Calculations on Na15CaIn4O9F11 (Pm) with HSE06 yield a calculated band gap of 1.91 eV.

Calculations on AgBSe2 (I-42d) with HSE06 yield a calculated band gap of 2.62 eV.

Calculations on Te2Se (P6_3mc) with HSE06 yield a calculated band gap of 0.80 eV.

Calculations on wurtzite BeTe (P63mc) with r2SCAN yield a calculated band gap of 2.57 eV. In experiments on BeTe (zinc blende, F-43m), the band gap is 2.8 eV (300 K, indirect, optical reflection).

Calculations on Mg3Cd2O5 (R-3m) with r2SCAN yield a calculated band gap of 2.15 eV.

Calculations on BaCr2Te4 (Pnma) with r2SCAN+rVV10 (remark: without spin-orbit coupling) yield a calculated band gap of 0.25 eV.

With HSE06, we obtain for Lu2MoO5 (P4/m) a calculated band gap of 1.34 eV.

Calculations on LaMnO3 (P63cm) with r2SCAN+U yield a calculated band gap of 0.00 eV. In experiments on LaMnO3 (orthorhombic perovskite, Pnma), the band gap is 1.3 eV.

With r2SCAN, we obtain for Ca2OClF (I-4m2) a calculated band gap of 3.46 eV.

With r2SCAN, we obtain for Ti2TaVN6 (P-4m2) a calculated band gap of 0.00 eV.

Calculations on Cs5Ag5ZnAs4 (P2/m) with HSE06 with spin-orbit coupling yield a calculated band gap of 2.01 eV.

With HSE06, we obtain for LiMnP (P4/nmm) a calculated band gap of 1.37 eV.